Calculated properties

Q: What does r²SCAN+rVV10 give for Al₃Li₂NaSb₂Te₂Br₂ [No. 115]?
A: The ΔH_f is -0.91 eV/atom.

Task: estimate the DFT (r2SCAN) result for La₃KS₂F₆ [No. 99].
Answer: ΔH_f -3.69 eV/atom

Task: estimate the DFT (r2SCAN) result for GaO₂H₂Cl [No. 9].
Answer: ΔH_f -1.40 eV/atom

Task: estimate the DFT (r2SCAN) result for ScSm₂Si₂ [No. 127].
Answer: ΔH_f -0.81 eV/atom

Task: estimate the DFT-PBEsol result for C15 yttrium dialuminide.
Answer: ΔH_f -0.55 eV/atom
In the lab, it shows a formation enthalpy of -160 kJ/mol (give or take 0.026, at 298 K, by high-temperature Calvet calorimetry).

Q: What does DFT (r2SCAN) give for Ti₂Tl₂O₅ [No. 12]?
A: The ΔH_f is -2.46 eV/atom.

Task: estimate the DFT (r2SCAN) result for Ta₂AcCsO₇ [No. 123].
Answer: ΔH_f -3.23 eV/atom

Task: estimate the DFT (r2SCAN) result for Zn₃Ni₄Ge [No. 229].
Answer: ΔH_f -0.23 eV/atom